Computed values

According to r2SCAN+D3(BJ), CaSc2O4 (calcium scandium oxide) [Fd-3m, No. 227] has a volume of 13.2 Å³/atom. Experimentally, CaSc2O4 (Pnma) has a volume of 12.20 Å³/atom (diffraction).
At the DFT (PBEsol) level, AlBN2 [R3m, No. 160] (at 1.5 GPa) shows a volume of 8.2 Å³/atom.
At the DFT (PBEsol) level, ordered In0.8Al0.2Sb [I-4m2, No. 119] shows a formation energy of -0.07 eV/atom.
At the PET-OMat-S (machine-learned potential) level, BaSrCa2Sb2 (barium strontium calcium antimonide) [I4mm, No. 107] shows a highest zone-centre vibration of the computed cell of 218.7 cm⁻¹ and an energy of mixing from SrCaSb and BaCaSb in the I4/mmm structure of 6.871 meV/atom.
According to HSE03, the Mg-La-Ag compound Mg2LaAg2 [I4/mmm, No. 139] has a calculated band gap of 0.00 eV.
At the r2SCAN meta-GGA level, the Ti-Nb-Al compound Ti2NbAl3 [P-3m1, No. 164] shows a resistivity from phonons at 300 K (in the basal plane) of 47.41 μΩ cm, a resistivity from phonons at 300 K (along c) of 31.30 μΩ cm, an electron-phonon coupling constant λ of 0.412 and an electrons' mean free path at 300 K of 4.305 nm.
According to HSE06 hybrid DFT, ordered AlP0.5As0.5 [Pmc21, No. 26] has a calculated smallest direct gap of 2.498 eV.
At the HSE06 hybrid DFT level, MgSnF6 [R-3] shows a calculated band gap of 5.93 eV.
According to BEEF-vdW, K5PS [P4/mmm, No. 123] has a mean electron effective mass of 0.19 m_e.
According to r2SCAN meta-GGA, AgIn3As2Se2 [P-4m2, No. 115] (remark: doubtful) has a lattice thermal conductivity along the c axis at 300 K of 1.293 W/(m K).
According to optB88-vdW, VHf2S3Se3 [P3m1, No. 156] (on the lattice of VPt2S3Se3) has a net magnetic moment of 0.12 μB/atom.
At the HSE06 hybrid DFT level, Ta2V2CN [P-3m1, No. 164] shows a density of states within about 0.2 eV of the Fermi level of 0.330 states/eV per atom, a shear modulus (Hill average) of 136.8 GPa, a Young's modulus (Hill average) of 349.7 GPa, an elastic constant C11 of 498.6 GPa, an elastic constant C12 of 139.3 GPa and an elastic constant C13 of 146.5 GPa.
According to HISS+SOC, Rb2NaInF6 (rubidium sodium indium fluoride) [I4/m, No. 87] has a calculated band gap of 8.90 eV.
According to SevenNet-l3i5 (machine-learned potential), CsAgO2 (cesium silver oxide) [C2/c, No. 15] has a formation energy of -0.66 eV/atom.
At the DFT (PBEsol) level, Sr3SeTe2 [P-3m1, No. 164] shows an elastic Debye temperature of 226.2 K.
At the DFT-LDA level, Zn2GaBiO6 (zinc gallium bismuth oxide) [R3, No. 146] shows a calculated smallest direct gap of 0.369 eV.
At the HSE06 hybrid DFT level, HfGe (hafnium germanide) [Fm-3m, No. 225] shows a density of states within about 0.2 eV of the Fermi level of 0.181 states/eV per atom and a mean Fermi velocity of 6.755 10⁵ m/s.
At the HSE06 hybrid DFT level, InTe-II (-2.4% biaxial strain in the (111) plane) shows a calculated band gap of 0.00 eV. Experimentally, unstrained InTe (I4/mcm) has a band gap of 0.22 eV (polycrystal, optical absorption).
At the r2SCAN meta-GGA level, Cs2InGaH4 (cesium indium gallium hydride) [Amm2, No. 38] (remark: doubtful: two programs disagree under PBEsol) shows a mean electronic relative permittivity of 5.576 and a long-wavelength refractive index (mean over directions) of 2.361.
At the DFT (PBEsol) level, Li2MnSnSe4 [I-4] (remark: doubtful) shows a hole mass (harmonic mean over directions) of 1.457 m_e.
At the HSE06 hybrid DFT level, GeSi5C6 [R3, No. 146] shows a calculated smallest direct gap of 3.559 eV.
According to DFT (PBEsol), Sc4Al3Ga [Cm] has a formation energy of -0.46 eV/atom.
At the r2SCAN meta-GGA level, CsRbCa2Sb2 (cesium rubidium calcium antimonide) [P4mm, No. 99] shows a volume of 42.7 Å³/atom.
According to DFT (PBEsol), the Sr-Sc-Au-Ga compound SrScAu2Ga2 [P-3m1, No. 164] has a formation energy of -0.77 eV/atom.